First-principles data

PET-OMat-S (machine-learned potential) predicts that YbCrMnBi₂ (space group #156) (biaxially strained by +3% in the (0001) plane) (remark: doubtful: it relaxed to a cell whose proportions differ from the given one's by over 8%) has an energy relative to the unstrained structure of 5.685 meV atom⁻¹ and a mean biaxial stress (tension positive) of 0.657 GPa. PET-OMat-S (machine-learned potential) gives Mo₃N₂ (space group #160) a stiffness matrix element C44 of 45.80 GPa, an isotropic Poisson ratio (VRH) of 0.395, a longitudinal sound speed in the polycrystalline material of 6.451 km s⁻¹, an isotropic aggregate VS of 2.693 km s⁻¹ and a Debye characteristic temperature from elastic data of 404.2 K. Measurements on unstrained CdTe (F-43m) find a bulk modulus of 42.1 GPa. PET-MAD-S 1.6 (machine-learned potential) predicts that cinnabar CdTe (space group #152) (fixed HgTe cell) (remark: doubtful) has a B0 of 34 GPa. PBEsol0 gives Pb₃S₂Se (space group #164) (+1.5% uniaxial strain parallel to [0001]) a calculated lowest direct bandgap of 1.288 eV. HSE06@PBE predicts that Ba3SrNb2O9 (space group P63/mmc) (-2.25% biaxial strain in the (0001) plane, other dimensions held) has a calculated energy band gap of 5.4 eV. As measured, MnRuAs (P-62m) has a = 6.518, c = 3.619 Å. PBEsol predicts that MnRuAs (space group #189) has a lattice constant a of 6.442 Å, a unit cell dimension c of 3.575 Å, a mass density of 8.953 g/cm3, an average distance from each atom to its closest neighbor of 2.490 Å, a shortest Ru nearest-neighbour distance of 2.429 Å and a longest Ru bond length in the first coordination shell of 2.439 Å. In experiments on CuSbSe2 (Pnma), the optical gap is 1.04 eV (taken as an indirect gap, at an unstated temperature, by diffuse reflectance, on a powder). PBEsol predicts that příbramite (CuSbSe₂) has a calculated energy band gap of 0.5 eV. r2SCAN+D3(BJ) gives anti-CdCl2-type Cs₂O (biaxially strained by +1.2% in the (0001) plane) a softest optical mode frequency at q = 0 (negative if unstable) of 53.56 cm⁻¹, an average ε∞ of 4.028 and a direction-averaged n(0) of 2.007. rev-vdW-DF2 gives HfSSe (space group #12) (remark: without LO-TO splitting) a maximum zone-center phonon frequency (no LO-TO splitting) of 305 cm⁻¹. PBEsol gives W2S3Se (space group P3m1) a calculated energy band gap of 0.8 eV. PBE+D3(BJ) gives InGaS₂ (space group #187) a mh* (harmonic average over directions) of 0.357 m_0, a Hill-averaged shear modulus GH of 19.03 GPa, a Hill-averaged Young's modulus of 47.65 GPa, a stiffness matrix element C11 of 88.19 GPa and a stiffness matrix element C12 of 28.17 GPa. PBEsol gives Li₂Mg₂CO (space group #160) a ΔEf of -0.6 eV per atom. r2SCAN predicts that ZrTi₂N₂O (space group #107) (biaxially strained by +1% in the (100) plane) has an electronic DOS in a window of about ±0.2 eV centered on the Fermi energy of 0.481 states/eV per atom, an energy relative to the unstrained structure of 2.641 meV atom⁻¹ and a mean biaxial stress (tension positive) of 3.922 GPa. optB86b-vdW gives TiZrN₂ (space group #123) an electronic DOS in a window of about ±0.2 eV centered on the Fermi energy of 0.411 states/eV per atom and an average vF of 7.348 10⁵ m/s. PBE+SOC predicts that CuSn (space group #166) has a ΔEf of 0.2 eV per atom. HSE06@PBE gives KAgBrI (space group #160) (pressure: 1.5 GPa) a calculated energy band gap of 3.3 eV.